Calculated properties

cubic boron nitride in F-43m, (110) face, t_film = 5.1 Å / HSE06@PBE / electron affinity χ 3.33 eV [experiment: BN (cubic, F-43m): electron affinity = -0.3 eV]
AlNbO4 in Pbcn / r²SCAN+D3(BJ) / computed E_gap 3.20 eV
hexagonal Cu3Sn in P63/mmc, (0001) face, t_film = 6.4 Å / PBEsol / mean NN distance 2.614 Å / film thickness measured between the outermost atomic centers 4.750 Å / closest atom–atom distance 2.575 Å
TaWMoP3 in Amm2, (010) surface, 4.9 Å film / r2SCAN / electronic density of states near the Fermi level (within about 0.2 eV) 0.527 states/eV per atom
monoclinic Pd2CdHg3Al2 in Pm / PBE (remark: doubtful: it includes the strain energy of another functional's geometry) / enthalpy of mixing ΔH_mix from the Pm end members PdCd2Al and PdHg2Al -10.89 meV atom⁻¹
rhombohedral GaAlO3 in R-3 / HSE06@PBE / computed lowest direct bandgap 5.957 eV [experiment: GaAlO3 (alloy, R-3c): band gap = 6.45 eV (film, XPS energy-loss onset)]
BiSb3Te6, Br-on-Te substitution (site 1 of 6) in a sheet, 1 out of 12 / PBEsol (remark: doubtful) / vacuum work function 4.45 eV
hexagonal NbMoN2 in P-6m2 / r2SCAN / electronic density of states near the Fermi level (within about 0.4 eV) 0.536 states/eV per atom
trigonal nickel metaphosphate in P-31m, (11-20) face, t_film = 6.7 Å / r2SCAN (remark: not the ground state) / ionisation energy 7.76 eV
trigonal tellurium in P3221, (0001) face, t_film = 9.9 Å / PBEsol / mean NN distance 2.799 Å / film thickness measured between the outermost atomic centers 7.232 Å / closest atom–atom distance 2.726 Å
zinc-blende gallium antimonide / PET-MAD-S 1.6 (machine-learned potential) / bulk modulus B0 49 GPa [experiment: bulk modulus = 56.2 GPa (300 K, from elastic constants)]
monoclinic CoPt2Ni3 in C2/m, (100) face, t_film = 12.8 Å / PET-OMat-S (machine-learned potential) / surface formation energy 1.42 J/m²
tetragonal RuCoAl2 in P4/mmm, (110) face, t_film = 4.1 Å / LDA / electronic density of states near the Fermi level (within about 0.2 eV) 1.411 states/eV per atom / spin polarization near EF -40.39 % / highest spin magnetic moment among all atomic sites 0.755 Bohr magnetons
wurtzite AlAs in P63mc, (11-20) surface, 16.2 Å film / PBEsol / computed lowest direct bandgap 1.580 eV [experiment: bulk AlAs (F-43m): smallest direct gap = 3.1 eV]
β-brass (CuZn) in Pm-3m, (110) surface, 8.2 Å film / PBE / electronic density of states near the Fermi level (within about 0.2 eV) 0.342 states/eV per atom
triclinic Pb5SnS4Se2 in P-1, neutral Sn antisite on the Se site, pure-element reservoirs, 24-atom supercell / SCAN (remark: doubtful: it includes the strain energy of another functional's geometry) / defect formation enthalpy ΔHf 2.17 eV
monoclinic In2Ga3As3N2 in C2 / r2SCAN / enthalpy of mixing ΔH_mix from the C2 end members In2Ga3As5 and In2Ga3N5 129.4 meV atom⁻¹
anti-ThCr2Si2-type La2BiO2 / PBE / ΔEf -2.72 eV per atom
monoclinic Ge3Si7 in Cm, P-on-Si substitution (site 6 of 7), 1 out of 21 / PBEsol / computed max. energy gap near EF 0.458 eV / computed ε(lowest unoccupied) − ε(highest occupied) 0.000 eV [experiment: Si0.7Ge0.3 (alloy, amorphous): optical gap = 1.5 eV (film, hydrogenated (a-SiGe:H), Tauc plot)]
WIrO6 in P4/mmm, neutral W vacancy, 32-atom cell / PBE / electronic density of states near the Fermi level (within about 0.4 eV) 0.504 states/eV per atom
monoclinic WMoSSe3 in Cm / PBE+D3(BJ) / V/N 19.2 Å³ per atom
orthorhombic Ti2TaNbB8 in Pmmm, neutral interstitial H atom, 24-atom host supercell / AM05 / electronic density of states near the Fermi level (within about 0.4 eV) 0.256 states/eV per atom
trigonal Ga3AsSb2 in P3m1, (11-20) face, t_film = 6.3 Å / PBEsol / vacuum work function 4.74 eV
cubic calcium chloride in Fm-3m, (110) face, t_film = 9.4 Å / rev-vdW-DF2 / electron affinity χ 2.08 eV
rock-salt silver chloride, neutral Cl vacancy, 32-atom host supercell / GFN1-xTB (tight binding) / computed max. energy gap near EF 1.654 eV / computed ε(lowest unoccupied) − ε(highest occupied) 0.000 eV [experiment: undoped AgCl (rock-salt, Fm-3m): band gap = 3.2 eV (300 K, indirect)]
molybdenum, (001) slab, approximately 8 Å thick, with Nb on the outermost Mo sites / PBEsol / vacuum work function 3.93 eV
tetragonal thallium gallium telluride in I4/mcm / PET-OMat-S (machine-learned potential) / bulk modulus B0 20 GPa
hexagonal MoSiC2 in P63mc, neutral Mo vacancy, 32-atom host supercell / PBEsol / mean outward relaxation of the nearest neighbours around the defect 0.135 Å / maximum change in position of a host atom 0.165 Å
orthorhombic ScTaAl2 in Pmn21, (100) face, t_film = 5.7 Å / PBEsol / vacuum work function 3.52 eV
monoclinic TiPtSTe3 in Pm, ultrathin sheet, 1 monolayer / PBE+D3(BJ) (remark: doubtful) / vacuum work function 4.35 eV
rhombohedral ZrSn3Te8 in R-3m, As-on-Te substitution (next to 3 Sn), dopant: As, 12.5% / PBEsol / electronic density of states near the Fermi level (within about 0.4 eV) 0.605 states/eV per atom
monoclinic SiGe5N8 in Pm, neutral N vacancy (site 1 of 8), pure-element reservoirs, 28-atom supercell / r2SCAN (remark: doubtful: it includes the strain energy of another functional's geometry) / defect formation enthalpy ΔHf 3.82 eV